Ti₂NbC₂Si in P6̄m2 by LDA -> average volume per atom 12 Å³ per atom
CuPt-ordered GaP₀.₅As₀.₅, +1.5% uniaxial strain along [0001] by r2SCAN+D3(BJ) -> average volume per atom 22 Å³ per atom
ordered CuIn₀.₅Al₀.₅O₂ in P2/m by PBEsol -> average volume per atom 12 Å³ per atom
Al₃P₂As in P3m1 by PET-MAD-S 1.6 (machine-learned potential) -> average volume per atom 21 Å³ per atom
Nb₄CN₃ in P3̄m1, -0.8% biaxial strain in the (11-20) plane by PBEsol -> average volume per atom 10 Å³ per atom
BaFeO3 in P63/mmc by PET-OMat-S (machine-learned potential) -> average volume per atom 14 Å³ per atom [observed: BaFeO3 (R3m): volume 13.08 Å³/atom (293 K, diffraction)]
ordered Ge₀.₅Si₀.₅O₂ in P4̄2₁m by r2SCAN -> average volume per atom 9 Å³ per atom
MoHfO₅ in Pm by PBEsol -> average volume per atom 13 Å³ per atom